First-principles data

HfNbC2 [P4/mmm] | PET-OMAD-S (machine-learned potential) | atomic volume: 11.6 Å^3/atom
Cu3Au-type ScPt3 | DFT-PBE | atomic volume: 16.0 Å^3/atom; vs measured: volume 15.45 Å³/atom (diffraction)
thallium gallium diselenide [I4/mcm] | revTPSS | atomic volume: 25.8 Å^3/atom; vs measured: volume 26.01 Å³/atom (diffraction)
half-Heusler ScNiSb [F-43m], at a pressure of 2.5 GPa | PET-OMat-S (machine-learned potential) | atomic volume: 18.5 Å^3/atom
lutetium [P63/mmc], at a pressure of 4 GPa | DFT-PBE | atomic volume: 27.1 Å^3/atom; vs measured: Lu (P63/mmc) at ambient pressure: volume 29.50 Å³/atom (diffraction)
Al2NP [Pmc21] | DFT-PBEsol | atomic volume: 14.7 Å^3/atom
delafossite copper aluminum oxide [R-3m], ε_biax = +0.5% in the (0001) plane | DFT-PBEsol | atomic volume: 10.0 Å^3/atom; vs measured: unstrained CuAlO2 (R-3m): volume 10.04 Å³/atom (diffraction)
CoAl5 [P2/m] | DFT-PBE | atomic volume: 14.7 Å^3/atom
rock salt cadmium oxide, at a pressure of 6 GPa | PET-OMAD-S (machine-learned potential) | atomic volume: 12.5 Å^3/atom; vs measured: CdO (Fm-3m) at ambient pressure: volume 12.94 Å³/atom (diffraction)
W2RuPt [Pmm2] | DFT-PBE | atomic volume: 15.2 Å^3/atom
B2NP [P3m1], +0.8% strain applied along the [1-100] axis | PET-OMAD-S (machine-learned potential) | atomic volume: 8.7 Å^3/atom
AgCuAl [P3m1] | DFT-r2SCAN | atomic volume: 14.8 Å^3/atom
sodium [Im-3m] | EAM (force field) | atomic volume: 39.5 Å^3/atom; vs measured: volume 37.71 Å³/atom (5 K, diffraction)
Ti2Cd [I4/mmm] | DFT-PBEsol | atomic volume: 17.6 Å^3/atom; vs measured: volume 18.36 Å³/atom (diffraction)
Na4ClF3 [Pm-3m] | PET-OMat-S (machine-learned potential) | atomic volume: 16.1 Å^3/atom
3R-silver indium oxide, at a pressure of 20 GPa | DFT-PBEsol | atomic volume: 12.9 Å^3/atom; vs measured: AgInO2 (R-3m) at ambient pressure: volume 14.63 Å³/atom (diffraction)